DFT (PBE) run on beta-SiC, +1% equibiaxial strain in (001) finished: theoretical smallest direct gap = 4.486 eV [experiment: unstrained SiC (cubic, F-43m): smallest direct gap = 6.0 eV (300 K)]
DFT (PBE) run on Y2ScInN4 [R-3m] finished: formation energy = -1.3 eV atom⁻¹
HSE06@PBE run on GeSe, sheet, -0.8% uniaxial strain in its plane, at right angles to a shortest lattice vector (remark: doubtful) finished: ionisation energy = 6.5 eV
DFT (PBE) run on In4Se [P-421c], on the lattice of In4S finished: theoretical Eg = 0.0 eV
rev-vdW-DF2 run on hexagonal W₅Ge₃ [P6₃/mcm], +0.75% equibiaxial strain in (0001) finished: theoretical Eg = 0.0 eV
DFT (PBE) run on trigonal Ag₃Bi₂AsSe₆ [P-3m1] (remark: doubtful) finished: N(E) within ~0.4 eV of EF = 0.097 states/eV per atom
PW91 run on CdZnTe2 [P-4m2] finished: wavenumber of the lowest-lying optical phonon at the Brillouin zone centre (negative if imaginary) = 40.74 cm^-1
DFT (PBEsol) run on rhombohedral perovskite CsGeBr₃ finished: B0 = 15 GPa
HSE06 hybrid DFT run on tetragonal TeMoO₆ [P4mm] finished: theoretical Eg = 1.3 eV
WC run on trigonal Fe₂Ni [P-3m1] finished: net magnetic moment μ = 1.9 μ_B/atom
DFT (PBE) run on cubic Sr₂ZnMoO₆ [Fm-3m] (remark: without LO-TO splitting) finished: highest phonon wavenumber at q = 0 (without LO–TO splitting) = 799 cm^-1
HSE06@PBE run on orthorhombic SnGe₂Te₃ [Immm] finished: theoretical smallest direct gap = 0.347 eV
DFT-LDA run on monoclinic PdNiTe₄ [P2/m], sheared by +2.25% between the [010] and [100] axes finished: theoretical Eg = 0.0 eV
TPSS run on BaAgAs [P63/mmc], +0.75% uniaxial strain along [0001] finished: cell volume per atom = 28 Å^3/atom [experiment: unstrained BaAgAs (P63/mmc): volume = 27.32 Å³/atom (diffraction)]
PET-OMat-S (machine-learned potential) run on tetragonal YZn₄Al₈ [I4/mmm] finished: elastic constant C44 = 18.59 GPa, Poisson's ratio from the Hill-averaged bulk and shear moduli = 0.406, longitudinal sound speed in the polycrystalline material = 4.681 km/s, polycrystalline transverse sound velocity = 1.866 km/s, θD from the mean sound velocity = 244.2 K
rev-vdW-DF2 run on 1T-TiSe₂ [P-3m1], +1.6% biaxial strain parallel to (0001), zero out-of-plane strain finished: N(E) within ~0.2 eV of EF = 0.298 states/eV per atom, avg. Fermi velocity vF = 3.504 10⁵ m/s, elastic strain energy = 4.139 meV atom⁻¹, mean in-plane stress (negative in compression) = 2.125 GPa
optB88-vdW run on monoclinic Ag₂GeS₃ [Cc] finished: cell volume per atom = 23 Å^3/atom [experiment: Ag2GeS3 (Cmc21): volume = 22.06 Å³/atom (diffraction)]
DFT (PBE) run on hexagonal AlCu [P-6m2] finished: N(E) within ~0.2 eV of EF = 0.244 states/eV per atom, avg. Fermi velocity vF = 8.706 10⁵ m/s
DFT (PBE) run on NiAs-type MnSe [P6₃/mmc] finished: cell volume per atom = 19 Å^3/atom [experiment: MnSe (P63mc): volume = 24.70 Å³/atom (diffraction)]
DFT (PBEsol) run on SbF3 [Pnma] (remark: doubtful) finished: me* = 3.34 m_e
r2SCAN+D3(BJ) run on hexagonal WReS₄ [P-6m2] finished: cell volume per atom = 18 Å^3/atom
LCBOP (force field) run on C, sheet, uniaxial strain εyy = +1.2%, y in-plane and ⊥ shortest lattice vector finished: elastic strain energy = 3.612 meV atom⁻¹, σ2D (uniaxial, tensile positive) = 3.648 N/m
r2SCAN+D3(BJ) run on Y2Bi2Se3Te3 [Cm], -3% biaxial strain in the (100) plane finished: directionally averaged hole effective mass (harmonic mean) = 0.544 m_e, elastic strain energy = 15.94 meV atom⁻¹, mean in-plane stress (negative in compression) = -2.781 GPa
MACE-MPA-0 (machine-learned potential) run on trigonal TaSi₅C₆ [P3m1] finished: cell volume per atom = 11 Å^3/atom